DFT results

## PbMgSeTe (P3m1), at 1.5 GPa
GW (G₀W₀@PBE) results
computed VBM–CBM gap: 1.25 eV

## tin dioxide (P42/nmc)
GW (G₀W₀@LDA) results
computed VBM–CBM gap: 2.01 eV
expt.: SnO2 (tetragonal, P42/mnm): band gap 3.6 eV

## ordered Sc0.75Al0.25N (I4/mmm)
PBEsol results
computed VBM–CBM gap: 0.24 eV

## aluminum chloride, 2D form
PBE0@PBE results
computed VBM–CBM gap: 7.88 eV

## Sn2SiN4 (Fd-3m)
HSEsol results
computed VBM–CBM gap: 2.76 eV

## Nb2O5 (I4/mmm)
HSEsol results
computed VBM–CBM gap: 2.30 eV
expt.: Nb2O5 (phase not stated): band gap 3.41 eV

## CuCNO (R3m)
B3LYP results
computed VBM–CBM gap: 3.59 eV

## LiScS2 (P-6m2)
GW (G₀W₀@PBE) results
computed VBM–CBM gap: 2.54 eV

## diruthenium phosphide (Pnma), +0.5% biaxial strain in the (001) plane
r2SCAN results
computed VBM–CBM gap: 0.00 eV

## Nb6AlSiC4 (P-6m2)
PBEsol results
computed VBM–CBM gap: 0.00 eV

## InGa2P3 (P3m1)
PBEsol results
computed VBM–CBM gap: 0.60 eV

## Mo4Te7S (Cm), +3% biaxial strain in the (001) plane
HSE06@PBE results
remark: doubtful: the step to a band edge, which was taken from another method's bands, may not hold here
computed VBM–CBM gap: 1.08 eV

## hexagonal cesium magnesium chloride, -0.75% uniaxial strain along [0001]
r2SCAN+rVV10 results
computed VBM–CBM gap: 6.19 eV
expt.: unstrained CsMgCl3 (P63/mmc): band gap 8.5 eV

## TaMoS4 (P-6m2), +0.75% shear strain between [1-100] and [11-20]
LDA results
computed VBM–CBM gap: 0.00 eV

## Pt6Ge2Si (P-62m), -1% uniaxial strain along [1-100]
LDA results
computed VBM–CBM gap: 0.00 eV

## TiHfMoSi6 (P2)
WC results
computed VBM–CBM gap: 0.00 eV

## hafnium triselenide, 2D form
r2SCAN results
computed VBM–CBM gap: 0.82 eV

## BiSbTe3 (P21/m)
LDA (VWN) results
remark: doubtful: the gap is so narrow that the bands may be crossed or inverted
computed VBM–CBM gap: 0.04 eV

## ordered Mg0.5Cd0.5Te (P-4m2), -2.4% uniaxial strain along [001]
HSE06@PBE results
computed VBM–CBM gap: 2.06 eV

## PdTaNbSe6, 2D form, on the lattice of PdTaNbS6
r2SCAN results
computed VBM–CBM gap: 0.00 eV

## ordered Ga0.5In0.5N (Pmc21), Pm order with 67% unlike pairs
PBE+D4 results
computed VBM–CBM gap: 0.63 eV
expt.: Ga0.5In0.5N (alloy, wurtzite, P63mc): band gap 1.75 eV (film, 295 K, optical absorption)

## YScAl2O6 (I-42m)
mBJ results
computed VBM–CBM gap: 4.11 eV

## Ba2SrWO6 (R-3), +1% uniaxial strain along [0001]
r2SCAN results
computed VBM–CBM gap: 3.42 eV

## Co4B3 (C2/c), at 10 GPa
PBEsol results
computed VBM–CBM gap: 0.00 eV

## Sc2Ga2Al3N7 (Cm)
HSE06 results
computed VBM–CBM gap: 3.40 eV

## La2NiSiSe6 (P4/mmm), on the lattice of La2NiSiS6
PBEsol results
computed VBM–CBM gap: 0.00 eV

## 4H-zinc sulfide (P63mc), +1.6% biaxial strain in the (0001) plane, other dimensions held
HSE03 results
computed VBM–CBM gap: 3.12 eV
expt.: unstrained ZnS (4H, P63mc): band gap 3.85 eV

## Cs2SrV4O12 (P4/mmm), at 1.5 GPa
PBE results
computed VBM–CBM gap: 2.60 eV

## As2Se3, sheet, +0.8% uniaxial strain along a shortest lattice vector
PBE results
computed VBM–CBM gap: 1.64 eV

## BaPbZr2O6 (Pmm2), +3% biaxial strain in the (010) plane, other dimensions held
optB88-vdW results
computed VBM–CBM gap: 3.30 eV

## ordered In0.5Ga0.5As (P3m1), -3% biaxial strain in the (10-10) plane
PBE results
computed VBM–CBM gap: 0.00 eV
expt.: unstrained In0.5Ga0.5As (alloy, F-43m): band gap 0.81 eV

## hexagonal WSi2 (P6222)
LDA (VWN) results
computed VBM–CBM gap: 0.00 eV
expt.: WSi2 (hexagonal, P6222): band gap 0.4 eV (film, thermal gap from intrinsic region above 800 K, metastable phase, sheet resistivity vs temperature)